DFT results

* B2 ZnAu (space group Pm-3m): PET-MAD-S 1.6 (machine-learned potential) volume 15.6 Å³/atom; vs lab value: volume = 15.48 Å³/atom (diffraction)
* Ag2Mg (space group Fd-3m): r2SCAN meta-GGA volume 19.3 Å³/atom
* In6Te7 (space group P2_1/m), at 6 gigapascals: revPBE+D3(BJ) volume 26.6 Å³/atom
* MgCdZnS3 (space group P3m1): PET-MAD-S 1.6 (machine-learned potential) volume 18.0 Å³/atom
* SnSi4CGe4 (space group R3m): PET-MAD-S 1.6 (machine-learned potential) volume 20.4 Å³/atom
* SiC2 (silicon dicarbide) (space group P-3m1), -0.5% biaxial strain parallel to (0001): non-SCC DFTB (tight binding) volume 9.3 Å³/atom
* Sn3Ge4Si5 (space group P3m1), -0.5% biaxial strain parallel to (0001): GFN1-xTB (tight binding) volume 25.2 Å³/atom
* Ca4GeN4 (space group P2_1/c), +3% biaxial strain parallel to (010): DFT (PBEsol) volume 15.8 Å³/atom
* AlFeO3 (space group R3c): r2SCAN meta-GGA (remark: not the ground state) volume 9.3 Å³/atom; vs lab value: AlFeO3 (Pna21): volume = 9.82 Å³/atom (30 K, diffraction)
* 2H-gold, initially HCP: EAM (force field) volume 17.0 Å³/atom; vs lab value: volume = 17.77 Å³/atom (diffraction)
* InAl3 (space group Pm-3m), +0.75% biaxial strain parallel to (111): DFT-LDA volume 18.2 Å³/atom
* hexagonal lanthanum sesquioxide, -2% [1-100] uniaxial strain: DFT (PBE) volume 16.6 Å³/atom; vs lab value: unstrained La2O3 (Ia-3): volume = 18.62 Å³/atom (diffraction)
* stage-1 rubidium graphite: PET-OMAD-S (machine-learned potential) volume 13.2 Å³/atom
* InScN2 (space group C2/m): DFT (PBEsol) volume 11.9 Å³/atom
* Mn3CdTe4 (space group P-3m1): optB86b-vdW volume 24.3 Å³/atom
* willemite-II trisilicon tetranitride: GFN1-xTB (tight binding) volume 10.4 Å³/atom; vs lab value: Si3N4 (P63/m): volume = 10.40 Å³/atom (295 K, diffraction)